Simulation summary

r²SCAN predicts that RuBaKF6 in I-4 has a calculated band gap of 0.90 eV. r²SCAN gives Al3CuNb2 in P63/mmc a shear modulus G of 121 GPa and a Young's modulus E of 292 GPa. r2SCAN+rVV10 gives Cu(C10H10N4)(NO3)2 in P-1 a volume of 10.5 Å³ per atom. r²SCAN gives GeWO4 in Pnna a formation energy per atom of -1.93 eV per atom. r²SCAN gives LaYb2N3 in P21/m (remark: the magnetic order is undecided) a net spin moment of 0.00 μB per atom. r²SCAN predicts that Pt2Fe5 in R-3m has a maximum on-site magnetic moment of 3.12 μ_B, a saturation magnetic polarisation Js of 2.02 T, an absolute spin polarisation at the Fermi level of 57 % and an E(lowest non-FM order) − E(FM) of 67 meV per magnetic atom. r²SCAN predicts that the (213) surface of Zn2SnGeP4 in I-4 (remark: may be polar) has a surface energy of 0.99 J/m^2. r²SCAN predicts that GaCuBaP2 in I-4m2 has a density of 5.40 g/cm3, an E_hull (compound itself excluded from the hull) of 36 meV/atom, an atomization energy per atom of 3.82 eV per atom and a density of states at the Fermi level of 0.06 per eV per atom. r²SCAN gives Zn2Gd2O5 in C2221 a calculated lowest direct bandgap of 3.16 eV. r2SCAN+U predicts that Mn2CuSrO5 in P21/m has a formation energy per atom of -2.02 eV per atom. r²SCAN predicts that VO in C2/m (nonmagnetic calculation) has a volume of 9.6 Å³ per atom. In experiments on VO (Fm-3m), the volume is 8.74 Å³/atom (diffraction). r²SCAN gives AlOs3Tc4 in C2/m a volume of 14.0 Å³ per atom. r²SCAN gives ZrCo3Ge3 in Pnma a volume of 14.0 Å³ per atom. r²SCAN gives Pd3Co in P-6m2 a shear modulus G of 63 GPa and a Young's modulus E of 168 GPa. r2SCAN+rVV10 gives Cr3TeSe2 in Cmcm a net spin moment of 2.00 μB per atom. r²SCAN predicts that Zr3AlN5 in C2/m has a formation energy per atom of -1.73 eV per atom.